DFT results

| Formula | Symmetry | Case | experimental value | Theory | Remark | Result |
|---|---|---|---|---|---|---|
| WInO₄ | P2₁/c, No. 14 | - | - | DFT-HSE06 | - | θD from elastic constants 444.8 K |
| Cu2ZnSnSe4 | I-42m | - | Cu2ZnSnSe4 (kesterite): band gap = 1.0 eV (direct) | HISS | - | calculated Eg 1.22 eV |
| ordered Mg₀.₂₅Cd₀.₂₅Zn₀.₅Se | I4̄2m, No. 121 | - | - | DFT-r2SCAN | without LO-TO splitting | ω_max(Γ) 304 cm^-1 |
| LaPO₃ | R3m, No. 160 | - | - | AM05 | doubtful | electron effective mass 2.41 m_0 |
| P2S3 | Pmn21 | - | - | HSE06+D3(BJ) | - | lowest q = 0 optical phonon frequency ν_opt (minus sign if imaginary) 63.60 cm^-1 |
| ordered Cs₀.₅K₀.₅H | R3m, No. 160 | - | - | vdW-DF | - | calculated smallest direct gap 2.886 eV |
| GaAlN2 | Pmmn | -3% biaxial strain in the (100) plane | - | DFT-r2SCAN | - | distance from nitrogen to the furthest atom in its first coordination sphere 2.096 angstrom; perpendicular strain ε⊥ along the (100) normal 1.238 % |
| BaPdBiO6 | P312 | - | - | SevenNet-0 (machine-learned potential) | - | isotropic shear modulus μ (Hill approximation) 28.98 GPa; E_VRH 77.35 GPa; elastic stiffness constant C11 138.5 GPa; elastic stiffness constant C12 79.22 GPa; elastic stiffness constant C13 49.93 GPa; elastic stiffness constant C33 92.84 GPa |
| lithium niobate-type MgTiO₃ | - | [112̄0] axis strained uniaxially by -1% | unstrained MgTiO3 (R-3): highest zone-centre phonon = 714 cm⁻¹ (powder, 293 K, Raman spectroscopy) | DFT-r2SCAN | without LO-TO splitting | ω_max(Γ) 800 cm^-1 |
| HfNiRhIn | F4̄3m, No. 216 | same cell size and shape as HfRuRhIn | - | DFT-HSE06 | - | calculated Eg 0.00 eV |
| SrPdPt₂O₆ | Cmmm, No. 65 | - | - | GAM | - | formation energy from the elements -0.75 eV atom⁻¹ |
| Tl₂SnPbS₃ | Cm, No. 8 | - | - | DFT-r2SCAN | - | average bond length from Pb to its 5 closest atoms 2.925 angstrom; average bond length from Sn to its 5 closest atoms 2.851 angstrom |